According to DFT-HSE06, a (1 1 0) slab of SC16 gallium arsenide (t_film = 7.3 Å) (remark: doubtful: the cells may differ in a second way, such as a distortion that only some of them made, so their differences needn't come from the stated change) has an electron affinity of 3.9 eV. When GaAs (F-43m) is measured, the electron affinity is 4.07 eV (single crystal, (110) face, photoelectric threshold minus gap).

According to DFT-PBE, pyrite-type osmium disulfide has a ΔEf of -0.4 eV atom⁻¹. Measurements on it find a formation enthalpy of -34.9 kcal/mol (298 K).

According to DFT-PBE, Ba3CaZn2N4 (No. 38) has a theoretical energy gap of 0.5 eV.

According to MACE-MPA-0 (machine-learned potential), P substituting for S (next to 6 Cd) in MgCd3S4 (No. 11) (site fraction 1/16) has a ΔE_sub of 1.6 eV.

According to DFT-PBEsol, Mo substituting for vanadium in AuAlV2O7 (No. 5) (site fraction 1/6) has an a-axis lattice constant of 7.072 Å, a lattice constant b of 7.913 Å, a unit cell dimension c of 4.978 Å, an average distance from the dopant site to its 4 nearest neighbors of 1.805 Å and a change in cell volume per atom of 1.117 %.

According to r2SCAN+rVV10, a (11-20) slab of B4 magnesium oxide (t_film = 9.9 Å) has a theoretical energy gap of 3.7 eV. Experiment gives bulk MgO (Fm-3m) a band gap of 7.8 eV.

According to GFN1-xTB (tight binding), PtSSe (P21/m) (remark: doubtful: it relaxed to a cell whose proportions differ from the given one's by over 8%) has a DOS near EF (about ±0.4 eV) of 0.112 states/eV per atom.

According to PET-OMat-S (machine-learned potential), HfTiO4 (hafnium titanate) (No. 4) has a cell volume per atom of 11 Å^3/atom.

According to DFT-PBE, Ta2NbWO8 (No. 2) has a ΔEf of -2.4 eV atom⁻¹.

At the PW91 level, alpha-quartz SiO2 (P3221) shows a theoretical energy gap of 5.7 eV. As measured, it has a band gap of 8.9 eV (α-quartz).

According to DFT-PBEsol, a (1 1 1) slab of Nb (niobium) (t_film = 13.2 Å) has an E_vac − EF of 3.9 eV. Experimentally, the (111) surface of Nb (Im-3m) has a work function of 4.36 eV (bcc, single crystal, (111) face).

At the DFT-PBEsol level, L10 NiPd shows a C12 of 127.8 GPa, a C13 of 182.6 GPa, a C33 of 261.7 GPa, a C44 of 123.5 GPa, a highest spin magnetic moment among all atomic sites of 0.801 Bohr magnetons and a Poisson's ratio (Voigt–Reuss–Hill average) of 0.326.

At the MACE-MPA-0 (machine-learned potential) level, Sc4AlInN6 (No. 12) shows a bulk modulus B of 200 GPa.

According to PET-OMAD-S (machine-learned potential), In4Ga4Sb3AsBi4 (No. 160) has a cell volume per atom of 32 Å^3/atom.

At the DFT-PBE level, CdMgW2O8 (No. 3) shows a cell volume per atom of 12 Å^3/atom.

At the DFT-PBE level, the (001) surface of LuN (Fm-3m) (9.5 Å film) shows a surface energy of 1.2 J m-2.